{"formula": "BaH2", "sg": "Fm-3m, no. 225", "xc": "SCAN", "volume [Å³ per atom]": 21.3, "measured": "BaH2 (Pnma): volume = 18.54 Å³/atom (diffraction)"}